Computed values

- CaSn2 [P21/m]: r2SCAN mean atomic volume 27.8 Å³/atom
- magnesium iridium zinc silicide Mg$_3$Ir$_2$ZnSi$_2$ [P3m1]: r2SCAN mean atomic volume 16.0 Å³/atom
- Cu$_2$MgSiSe$_2$Te$_2$ [Fmm2]: PBEsol mean atomic volume 24.3 Å³/atom
- intermetallic Cu$_2$Zn$_3$ [R$\bar{3}$m]: MS-B86bl mean atomic volume 12.8 Å³/atom
- SnSi5 [P3m1]: GFN1-xTB (tight binding) mean atomic volume 23.4 Å³/atom
- Ba2ErSbO6 [Fm-3m]: PBEsol mean atomic volume 14.7 Å³/atom; vs expt.: volume = 14.80 Å³/atom (diffraction)
- Hg$_4$STe$_2$Se [Cm]: r2SCAN mean atomic volume 31.5 Å³/atom
- MgInIBrCl [Pmmm]: r2SCAN mean atomic volume 30.6 Å³/atom
- aluminum sulfide Al$_2$S$_3$ [I4$_1$md]: r2SCAN mean atomic volume 24.0 Å³/atom
- ordered Zr$_{0.5}$Hf$_{1.5}$Ta [P4/mmm]: optB86b-vdW mean atomic volume 20.4 Å³/atom
- hexagonal WC [P-6m2]: PBEsol mean atomic volume 10.3 Å³/atom; vs expt.: volume = 10.38 Å³/atom (diffraction)
- Li2MgGeSeS3 [P1]: r2SCAN mean atomic volume 21.7 Å³/atom